Simulation summary

KMgBi (space group P4/nmm) | PET-OMAD-S+D3(BJ) (machine-learned potential) | volume: 30.6 Å³ per atom
Au5Al2 (space group I4/mmm), at 2.5 GPa | DFT-HSE06 (remark: doubtful: it relaxed to a cell whose proportions differ from the given one's by over 8%) | volume: 16.3 Å³ per atom
Ba2CuO2ClBr (space group I4mm) | DFT-PBEsol | volume: 20.3 Å³ per atom
SrCu5Te6 (space group C2/m) | PET-MAD-S 1.6 (machine-learned potential) | volume: 25.2 Å³ per atom
ε-FeSi | DFT-HSE06 | volume: 10.5 Å³ per atom
Ti4ZnCd (space group Pmmn) | HISS | volume: 17.1 Å³ per atom
C15 ZrFe2 (space group Fd-3m), -0.5% biaxial strain in the (001) plane | SevenNet-0 (machine-learned potential) | volume: 14.5 Å³ per atom [lab value: unstrained ZrFe2 (Fd-3m): volume 14.83 Å³/atom (diffraction)]
C4H10Cl2N6O4Zn (space group P2_1/c) | DFT-r2SCAN | volume: 10.4 Å³ per atom [lab value: volume 10.23 Å³/atom (diffraction)]
Al4As3Sb (space group R3m), +1% uniaxial strain along [0001] | DFT-HSE06 | volume: 24.5 Å³ per atom
BaNiBiO6 (space group P312) | DFT-PBEsol | volume: 15.2 Å³ per atom
LuZnPO (space group R-3m), -2.4% uniaxial strain along [0001] | MACE-MPA-0 (machine-learned potential) | volume: 15.8 Å³ per atom
C12H12N2Te2 (space group P-1), at 3 GPa | r²SCAN+D3(BJ) (remark: doubtful: the cell isn't fully relaxed) | volume: 9.7 Å³ per atom [lab value: C12H12N2Te2 (P-1) at ambient pressure: volume 11.63 Å³/atom (93 K, diffraction)]
LiAgPb2Te2F2 (space group P-4m2) | DFT-HSE06 | volume: 22.5 Å³ per atom
α-WB (space group I41/amd), +0.5% biaxial strain in the (110) plane | DFT-r2SCAN | volume: 10.4 Å³ per atom [lab value: unstrained WB (I41/amd): volume 10.27 Å³/atom (diffraction)]
BAlN2 (space group Pca2_1) | DFT-PBEsol | volume: 7.8 Å³ per atom
Ba4Al6O12S (space group I-43m) | DFT-HSE06 | volume: 18.6 Å³ per atom